DFT results

Task: estimate the r²SCAN result for KCuVO4 (C2/c).
Answer: volume 15.2 Å³/atom

Task: estimate the r²SCAN+rVV10 result for RaSnCl6 (R-3).
Answer: volume 26.4 Å³/atom

Q: What does r²SCAN+rVV10 give for Ag2BiTeI3 (Amm2)?
A: The volume is 34.6 Å³/atom.

Task: estimate the r²SCAN result for lithium metaborate (LiBO2) (Pmc2_1).
Answer: volume 7.2 Å³/atom
When LiBO2 (P21/c) is measured, the volume is 9.26 Å³/atom (diffraction).

Task: estimate the r²SCAN result for Tl2CuBeF6 (P-1).
Answer: volume 15.4 Å³/atom

Task: estimate the r²SCAN result for TiOsZnSn (F-43m).
Answer: volume 15.9 Å³/atom

Task: estimate the r²SCAN+rVV10 result for La4O4Te3I4 (P2).
Answer: volume 31.0 Å³/atom

Q: What does r²SCAN give for CaEuTi2O6 (Cmmm)?
A: The volume is 11.5 Å³/atom.

Task: estimate the r²SCAN+rVV10 result for Ba5(Se3)(HF2)2F6 (P1).
Answer: volume 19.7 Å³/atom

Task: estimate the GGA-PBE result for Re4Pt5Pb (Cmmm).
Answer: volume 16.2 Å³/atom

Task: estimate the r²SCAN+rVV10 result for EuBi3O4Cl3 (I4mm).
Answer: volume 18.6 Å³/atom

Task: estimate the r²SCAN result for NaMgSiAs4P (I-4).
Answer: volume 23.3 Å³/atom

Q: What does r²SCAN+U+rVV10 give for VBr4 (Cmc21)?
A: The volume is 33.4 Å³/atom.

Q: What does GGA-PBE give for LaAlHfO5 (C2/c)?
A: The volume is 13.9 Å³/atom.

Q: What does r²SCAN+D4 give for PNH3Cl3 (P2_1/m) (spin-restricted)?
A: The volume is 18.1 Å³/atom.

Task: estimate the r²SCAN result for SrCaF4 (P4/nmm).
Answer: volume 14.3 Å³/atom